Simulation summary

PBE+D3(BJ) run on BiSbSe2Te (space group No. 160) finished: lattice constant a = 4.171 Å, lattice constant c = 28.75 Å [lab value: a = 4.16, c = 29.41 Å (powder XRD of crushed crystals)]
DFT-PBEsol run on Pb4S3Se (space group No. 166), (10-10) slab, 6.1 Å film finished: calculated band gap = 0.42 eV
DFT-PBEsol run on stishovite (SiO2) (space group P42/mnm) finished: hole mass (harmonic mean over directions) = 1.223 m_e
DFT-r2SCAN run on Fe, (001) thin film, about 14 Å thick, with Co for the outermost Fe (remark: doubtful) finished: work function = 4.51 eV
r²SCAN+D3(BJ) run on CaBe2Ge2 (space group No. 129), (100) slab, 8.1 Å film finished: work function = 4.08 eV
DFT-HSE06 run on GeSb2Se4 (space group No. 160), 2D sheet, 1 layer (remark: doubtful) finished: electron affinity = 4.69 eV
PET-MAD-S 1.6 (machine-learned potential) run on Ta (space group No. 229), (110) slab, 7.0 Å film finished: surface energy = 2.58 J/m² [lab value: Ta (Im-3m): mean surface energy = 2.5 J/m² (solid-vapor, at the melting point)]
PBE+D3(BJ) run on HfSn2SSe5 (space group No. 8) finished: lattice constant a = 13.71 Å, lattice constant b = 3.782 Å, lattice constant c = 8.979 Å, density = 6.214 g/cm³, mean distance to the nearest neighbour = 2.646 Å, β of the conventional cell = 104.6 °
vdW-DF-cx run on cuprite-type Ag2O (space group No. 224), neutral missing O atom (VO), 48-atom cell, O-rich (remark: doubtful: it includes the strain energy of another functional's geometry) finished: formation energy = -0.11 eV
HSE06@PBE run on InGa2Al2N5 (space group No. 8) finished: calculated band gap = 2.86 eV
DFT-PBEsol run on Ti2SiGe3 (space group No. 13), (001) slab, 4.3 Å film finished: density of states within about 0.2 eV of the Fermi level = 0.728 states/eV per atom
DFT-PBEsol run on CdZn5S6 (space group No. 156), As replacing S (AsS) (site 1 of 6), 1 in 18 finished: lattice constant a = 3.831 Å, lattice constant c = 19.09 Å, mean distance from the doped site to its 4 nearest neighbours = 2.431 Å, change in volume per atom = 0.591 %